Li3Cu2O4 (C2/m): theory against experiment

Volume
- calculated, r2SCANh: 9.53 Å³/atom
- calculated, MACE-MPA-0 (machine-learned potential): 10.52 Å³/atom
- calculated, r2SCAN: 9.67 Å³/atom
- calculated, BEEF-vdW: 10.53 Å³/atom
- calculated, PBEsol: 9.676 Å³/atom
- measured: 9.74 Å³/atom (diffraction)